Calculated properties

- Au2 Pd1 Ti1 in Pmmn, No. 59: r²SCAN volume 16.1 Å³ per atom
- Al5 Ra3 in P6$_3$/mmc, No. 194: r²SCAN volume 32.1 Å³ per atom
- ScCl$_3$ (scandium(III) chloride) in P$\bar{3}$1m, No. 162: r²SCAN volume 27.6 Å³ per atom [experiment: ScCl3 (R-3): volume 26.11 Å³/atom (293 K, diffraction)]
- Zn2Sn2Sb3As in C2: r²SCAN volume 29.9 Å³ per atom
- Ga41 Mo8 O1 in P1, No. 1, spin polarization neglected: r²SCAN volume 17.1 Å³ per atom
- Al3 Ba1 Cu2 in P6/mmm, No. 191: r2SCAN+rVV10 volume 19.0 Å³ per atom
- brannerite-type cobalt metavanadate: r2SCAN+rVV10 volume 10.7 Å³ per atom [experiment: CoV2O6 (C2): volume 11.12 Å³/atom (diffraction)]
- La7 Lu1 Nb24 O72 in P1, No. 1, spin polarization neglected: r²SCAN volume 14.0 Å³ per atom
- Ca1 Gd3 Li2 O12 Ru2 in P1, No. 1: r²SCAN volume 11.4 Å³ per atom
- Ca6Ge2O in P21/c: r²SCAN volume 25.1 Å³ per atom
- Cd2 Hg1 S1 Se2 in Cmc2$_1$, No. 36: HSE06 volume 27.9 Å³ per atom
- Pd15 Se32 V1 in P$\bar{1}$, No. 2: r²SCAN volume 21.0 Å³ per atom